Fr2PI3Br2 (Cm, #8) by PBE0 -> shear modulus (Hill average) 3.69 GPa, Young's modulus (Hill average) 9.33 GPa, highest zone-centre vibration of the computed cell 381.2 cm⁻¹, energy of mixing from Fr2PBr5 and Fr2PI5 in the I4mm structure 3.724 meV/atom, Poisson's ratio (Hill average) 0.265, longitudinal speed of sound in a polycrystal 1.627 km/s
yavapaiite-type SrGeP2O8 (C2/m, #12) by PBEsol -> shear modulus (Hill average) 55.96 GPa, Young's modulus (Hill average) 136.8 GPa, Poisson's ratio (Hill average) 0.222, longitudinal speed of sound in a polycrystal 6.285 km/s, transverse speed of sound in a polycrystal 3.757 km/s
Zr2RuSi2 (P4/mbm, #127) by PET-OMat-S (machine-learned potential) -> shear modulus (Hill average) 96.44 GPa, Young's modulus (Hill average) 242.5 GPa, elastic constant C11 281.3 GPa, elastic constant C12 151.7 GPa, elastic constant C13 98.39 GPa, elastic constant C33 250.7 GPa
Li5Ni (P-62m, #189) by MACE-MPA-0 (machine-learned potential) -> shear modulus (Hill average) 8.88 GPa, Young's modulus (Hill average) 23.99 GPa, elastic constant C11 34.98 GPa, elastic constant C12 24.38 GPa, elastic constant C13 17.15 GPa, elastic constant C33 53.96 GPa
Mg2Zn3S4Se (I-4m2, #119) by PBEsol -> shear modulus (Hill average) 24.14 GPa, Young's modulus (Hill average) 64.63 GPa, elastic constant C11 110.8 GPa, elastic constant C12 32.18 GPa, elastic constant C13 56.05 GPa
Sc2Te3 (R-3) by PET-OMAD-S (machine-learned potential) -> shear modulus (Hill average) 26.72 GPa, Young's modulus (Hill average) 64.80 GPa, elastic constant C11 70.30 GPa, elastic constant C12 17.75 GPa, elastic constant C13 23.59 GPa, elastic constant C33 67.67 GPa
Hf2TaMo3 (P4mm) by PET-OMat-S (machine-learned potential) -> shear modulus (Hill average) 53.30 GPa, Young's modulus (Hill average) 144.6 GPa, elastic constant C11 283.1 GPa, elastic constant C12 109.5 GPa, elastic constant C13 118.3 GPa, elastic constant C33 255.7 GPa
CoNiGeSi (Pmn2_1, #31) by PBEsol -> shear modulus (Hill average) 77.49 GPa, Young's modulus (Hill average) 203.7 GPa, Poisson's ratio (Hill average) 0.314, longitudinal speed of sound in a polycrystal 6.210 km/s, transverse speed of sound in a polycrystal 3.232 km/s, elastic Debye temperature 467.5 K
Hg3Mg3S5Te (P3m1) by MACE-MPA-0 (machine-learned potential) -> shear modulus (Hill average) 14.13 GPa, Young's modulus (Hill average) 38.53 GPa, elastic constant C11 64.01 GPa, elastic constant C12 38.13 GPa, elastic constant C13 34.00 GPa, elastic constant C33 82.74 GPa
LaZnIn2 (P4/mmm) by PET-OMat-S (machine-learned potential) -> shear modulus (Hill average) 25.27 GPa, Young's modulus (Hill average) 64.58 GPa, elastic constant C11 72.18 GPa, elastic constant C12 34.31 GPa, elastic constant C13 35.22 GPa, elastic constant C33 83.20 GPa
Zr2Zn2GaGe (P-6m2, #187) by PET-OMAD-S (machine-learned potential) -> shear modulus (Hill average) 65.91 GPa, Young's modulus (Hill average) 166.0 GPa, elastic constant C11 215.6 GPa, elastic constant C12 70.62 GPa, elastic constant C13 86.09 GPa, elastic constant C33 136.9 GPa
Au2CuZn4 (R-3m, #166) by PET-MAD-S 1.6 (machine-learned potential) -> shear modulus (Hill average) 12.84 GPa, Young's modulus (Hill average) 36.88 GPa, elastic constant C11 121.9 GPa, elastic constant C12 100.6 GPa, elastic constant C13 76.40 GPa, elastic constant C33 125.9 GPa
Y2SnSe4 (C2/m) by MACE-MPA-0 (machine-learned potential) -> shear modulus (Hill average) 18.67 GPa, Young's modulus (Hill average) 48.77 GPa, Poisson's ratio (Hill average) 0.306, longitudinal speed of sound in a polycrystal 3.723 km/s, transverse speed of sound in a polycrystal 1.968 km/s, elastic Debye temperature 210.5 K
CsKHgTe (F-43m) by PET-OMat-S (machine-learned potential) -> shear modulus (Hill average) 5.32 GPa, Young's modulus (Hill average) 13.87 GPa, elastic constant C11 19.28 GPa, elastic constant C12 8.02 GPa, elastic constant C44 5.12 GPa, Poisson's ratio (Hill average) 0.304
NbTaCr (Imma) by MACE-MPA-0 (machine-learned potential) -> shear modulus (Hill average) 61.17 GPa, Young's modulus (Hill average) 166.7 GPa, Poisson's ratio (Hill average) 0.362, longitudinal speed of sound in a polycrystal 5.069 km/s, transverse speed of sound in a polycrystal 2.354 km/s, elastic Debye temperature 311.1 K
AgPd2Pt5 (Amm2) by PET-OMAD-S (machine-learned potential) -> shear modulus (Hill average) 57.46 GPa, Young's modulus (Hill average) 158.9 GPa, highest zone-centre vibration of the computed cell 219.0 cm⁻¹, energy of mixing from Ag3Pt5 and Pd3Pt5 in the Amm2 structure -6.671 meV/atom, Poisson's ratio (Hill average) 0.382, longitudinal speed of sound in a polycrystal 4.111 km/s
3R-silver aluminium oxide by PBEsol -> shear modulus (Hill average) 65.29 GPa, Young's modulus (Hill average) 173.8 GPa, elastic constant C11 303.8 GPa, elastic constant C12 85.94 GPa, elastic constant C13 73.53 GPa
BaAs2Bi (C2/m, #12) by r2SCAN -> shear modulus (Hill average) 16.00 GPa, Young's modulus (Hill average) 41.23 GPa, Poisson's ratio (Hill average) 0.288, longitudinal speed of sound in a polycrystal 2.884 km/s, transverse speed of sound in a polycrystal 1.572 km/s
copper indium selenide (CuInSe2) (P3m1, #156) by PBEsol -> shear modulus (Hill average) 18.71 GPa, Young's modulus (Hill average) 50.81 GPa, elastic constant C11 88.98 GPa, elastic constant C12 51.11 GPa, elastic constant C13 36.16 GPa, elastic constant C33 111.1 GPa; vs observed: CuInSe2 (I-42d): shear modulus = 21.81 GPa (polycrystal, 295 K, from pulse-echo speeds of sound); CuInSe2 (chalcopyrite, I-42d): Young's modulus = 68.8 GPa (ultrasound)
Ga4TeSeS2 (Cm) by PET-OMat-S+D3(BJ) (machine-learned potential) -> shear modulus (Hill average) 17.27 GPa, Young's modulus (Hill average) 43.31 GPa, highest zone-centre vibration of the computed cell 327.4 cm⁻¹, energy of mixing from Ga2SeS and Ga2TeS in the C2/m structure 8.33 meV/atom, Poisson's ratio (Hill average) 0.254
NbB3 (R-3m, #166) by MACE-MPA-0 (machine-learned potential) -> shear modulus (Hill average) 162.2 GPa, Young's modulus (Hill average) 387.1 GPa, elastic constant C11 467.9 GPa, elastic constant C12 109.4 GPa, elastic constant C13 124.6 GPa, elastic constant C33 282.6 GPa
GaAl2P3 (C222_1, #20) by PET-OMAD-S (machine-learned potential) -> shear modulus (Hill average) 43.39 GPa, Young's modulus (Hill average) 110.5 GPa, Poisson's ratio (Hill average) 0.273, Vickers hardness (empirical estimate) 6.552 GPa, longitudinal speed of sound in a polycrystal 6.873 km/s, transverse speed of sound in a polycrystal 3.838 km/s
Sn2GePb5 (P3m1, #156) by HSE06 -> shear modulus (Hill average) 15.75 GPa, Young's modulus (Hill average) 41.06 GPa, elastic constant C11 56.30 GPa, elastic constant C12 25.11 GPa, elastic constant C13 22.26 GPa, elastic constant C33 61.71 GPa
Sr2Ag3Al (Cm) by PET-MAD-S 1.6 (machine-learned potential) -> shear modulus (Hill average) 19.17 GPa, Young's modulus (Hill average) 49.72 GPa, Poisson's ratio (Hill average) 0.297, longitudinal speed of sound in a polycrystal 3.405 km/s, transverse speed of sound in a polycrystal 1.831 km/s, elastic Debye temperature 206.9 K
Au2HgSnSSe3 (Cm, #8) by PET-OMAD-S (machine-learned potential) -> shear modulus (Hill average) 11.15 GPa, Young's modulus (Hill average) 30.19 GPa, Poisson's ratio (Hill average) 0.354, longitudinal speed of sound in a polycrystal 2.483 km/s, transverse speed of sound in a polycrystal 1.182 km/s, elastic Debye temperature 134.4 K
Ba4Cd4SiGe3 (I4mm, #107) by PBEsol -> shear modulus (Hill average) 23.40 GPa, Young's modulus (Hill average) 58.10 GPa, elastic constant C11 79.24 GPa, elastic constant C12 9.70 GPa, elastic constant C13 24.56 GPa, elastic constant C33 60.74 GPa
Ti6Al2O (Fm-3m, #225) by r2SCAN -> shear modulus (Hill average) 64.72 GPa, Young's modulus (Hill average) 168.6 GPa, elastic constant C11 181.4 GPa, elastic constant C12 122.8 GPa, elastic constant C44 109.2 GPa, Poisson's ratio (Hill average) 0.303
MnRhPtAu (Pmmm, #47) by PET-OMat-S (machine-learned potential) -> shear modulus (Hill average) 66.95 GPa, Young's modulus (Hill average) 175.1 GPa, highest zone-centre vibration of the computed cell 203.0 cm⁻¹, Poisson's ratio (Hill average) 0.308, longitudinal speed of sound in a polycrystal 4.022 km/s, transverse speed of sound in a polycrystal 2.119 km/s
In2Ga3AsBi4 (R3m, #160) by PET-OMat-S+D3(BJ) (machine-learned potential) -> shear modulus (Hill average) 17.17 GPa, Young's modulus (Hill average) 45.13 GPa, elastic constant C11 66.05 GPa, elastic constant C12 30.43 GPa, elastic constant C13 23.66 GPa, elastic constant C33 76.74 GPa
CuAgSiSe3 (P2_1, #4) by PET-OMat-S (machine-learned potential) -> shear modulus (Hill average) 19.27 GPa, Young's modulus (Hill average) 51.78 GPa, highest zone-centre vibration of the computed cell 415.1 cm⁻¹, energy of mixing from Cu2SiSe3 and Ag2SiSe3 in the Cmc21 structure 4.270 meV/atom, Poisson's ratio (Hill average) 0.344, longitudinal speed of sound in a polycrystal 3.949 km/s
ordered InP0.75Sb0.25 (R3m, #160) by PET-OMat-S (machine-learned potential) -> shear modulus (Hill average) 18.94 GPa, Young's modulus (Hill average) 50.41 GPa, elastic constant C11 83.91 GPa, elastic constant C12 32.49 GPa, elastic constant C13 29.43 GPa, elastic constant C33 96.19 GPa
ZrPt5 (Cmmm, #65) by SevenNet-0 (machine-learned potential) -> shear modulus (Hill average) 34.22 GPa, Young's modulus (Hill average) 97.22 GPa, Poisson's ratio (Hill average) 0.420, longitudinal speed of sound in a polycrystal 3.726 km/s, transverse speed of sound in a polycrystal 1.380 km/s, elastic Debye temperature 183.5 K